DFT results

Task: estimate the DFT-r2SCAN result for ScInS3 (space group I41/amd).
Answer: formation energy -1.45 eV/atom

Task: estimate the r²SCAN+rVV10 result for ScZr3O (space group Pm-3m).
Answer: formation energy -1.18 eV/atom

Task: estimate the r²SCAN+rVV10 result for Cs3Au2Br11 (space group P21/c).
Answer: formation energy -0.95 eV/atom

Task: estimate the r²SCAN+rVV10 result for Ag2CuSbTe4 (space group I-42m).
Answer: formation energy -0.01 eV/atom

Task: estimate the DFT-r2SCAN result for HfRhGe (space group P-62m).
Answer: formation energy -0.94 eV/atom

Task: estimate the DFT-r2SCAN result for La4TiN5 (space group I4).
Answer: formation energy -1.52 eV/atom

Task: estimate the DFT-r2SCAN result for MoSi2-type FeAl2 (space group I4/mmm).
Answer: formation energy -0.26 eV/atom
Experimentally, FeAl2 (P-1) has a formation enthalpy of -81.59 kJ/mol (298 K).

Task: estimate the DFT-r2SCAN result for Mn4FeGe (space group C2/m).
Answer: formation energy -0.08 eV/atom

Q: What does DFT-r2SCAN give for LaRhPt2 (space group R-3m)?
A: The formation energy is -0.89 eV/atom.

Task: estimate the r²SCAN+rVV10 result for La4Pb3 (space group I-43d).
Answer: formation energy -0.84 eV/atom
Experiment gives it a formation enthalpy of -489.1 kJ/mol (300 K, direct isoperibol calorimetry).

Q: What does DFT-r2SCAN give for K2Cd2O3 (space group P21/c)?
A: The formation energy is -1.29 eV/atom.

Q: What does DFT-r2SCAN give for Ti3S (space group Cmcm)?
A: The formation energy is -0.92 eV/atom.